Computed values

HfNbMnCo (F-43m), (110) surface, 8.7 Å film by HSE -> magnetic moment 0.7 μB per atom
Al2InN3 (Cc) by r²SCAN -> E_form -1.1 eV per atom
Sr4Ag (I4/m) by r2SCAN+D3(BJ)-ATM+SOC -> theoretical energy band gap 0.0 eV
CoCrNb2 (P4/mmm) by r²SCAN (remark: doubtful: a missing or small moment may come from starting with too little spin, or none) -> elastic constant C33 358.6 GPa, elastic constant C44 47.08 GPa
Mn2IrRh2PtAlGa (I212121) by GGA-PBEsol -> density ρ 12.20 g/cm^3, average nearest-neighbour interatomic distance 2.590 Å, unit-cell parameter a 6.010 Å, b-axis length 6.010 Å, unit-cell edge length c 12.05 Å, average distance d_avg from Al to the 14 nearest atoms 2.775 Å
Ba5Ca (P-62m) by r²SCAN -> average volume per atom 61 A^3/atom
PtTa (Pmma) by r²SCAN -> theoretical energy band gap 0.0 eV; vs experiment: PtTa (phase not stated): band gap = 0 eV (a metal, no gap)
K3CsH4S2Se2 (P1) by r²SCAN -> average volume per atom 27 A^3/atom
Sn3Ti5 (P63/mcm), Y at the Sn position, 1 of 12 replaced by r²SCAN -> density of states within about 0.4 eV of the Fermi energy 0.908 states/eV per atom
Nb6Mg3O11 (P-3m1), Ta at the Nb position, 1 of 12 replaced by evGW@r2SCAN -> theoretical largest gap near E_F 1.346 eV, theoretical electronic gap between occupied and empty levels 1.346 eV
Zr2TiNb2N5 (I4mm), O substituting for N (next to 2 Nb and 4 Zr), 1 in 25 by GGA-PBEsol -> density of states within about 0.4 eV of the Fermi energy 0.391 states/eV per atom
MnSc3S6 (R3), Hf at the Sc position (site 1 of 3), 1 of 9 replaced by MACE-MPA-0 (machine-learned potential) -> substitution energy 0.0 eV
CrNi5Zn4 (P4/mmm) by HSE -> theoretical energy band gap 0.0 eV
Gd3Cu3Sb4 (I-43d), Sn substituting for Sb, 1 in 16 by r²SCAN (remark: doubtful) -> total spin moment per cell 84.75 μB, largest on-site spin moment 7.077 μB
GdVO4 (I41/amd), Er substituting for Gd, 1 in 6 by B1WC (remark: doubtful) -> theoretical largest gap near E_F 2.818 eV
Ga2Zn2Ca2Sr (R-3m), (11-20) face, film thickness 9.0 Å by GGA-PBEsol -> density of states within about 0.2 eV of the Fermi energy 0.492 states/eV per atom
SnCuNb2 (P4/mmm), neutral Sn vacancy, simulation box of 32 atoms by HISS -> density of states within about 0.4 eV of the Fermi energy 0.386 states/eV per atom
PtCs2F4Cl2 (I4/mmm), Ba at the Cs position, 1 of 8 replaced by GGA-PBEsol (remark: doubtful) -> total spin moment per cell 0.331 μB, largest on-site spin moment 0.035 μB
Sc4Y2Ge3O2 (I4/mmm), neutral Ge vacancy (8-fold site), simulation box of 33 atoms by HSE -> density of states within about 0.4 eV of the Fermi energy 0.509 states/eV per atom
YbBr2 (ytterbium dibromide) (Pnnm), (001) face, film thickness 10.6 Å by GGA-PBEsol (remark: 4f levels left out) -> theoretical energy band gap 4.2 eV
Ni3Sb (I4/mmm) by GGA-PBEsol -> average volume per atom 12 A^3/atom; vs experiment: Ni3Sb (Pmmn): volume = 13.02 Å³/atom (diffraction)
Cd4SSe3 (Amm2) by r²SCAN -> unit-cell parameter a 4.292 Å, b-axis length 8.585 Å, unit-cell edge length c 12.13 Å
CaLi2Br4 (C2/m), (110) face, film thickness 12.1 Å by HSE -> average nearest-neighbour interatomic distance 2.530 Å, slab thickness between the outermost nuclei 11.63 Å, shortest interatomic contact 2.384 Å
Hg3SnS4 (I-42m), (100) face, film thickness 12.0 Å by GGA-PBEsol -> electron affinity χ 4.3 eV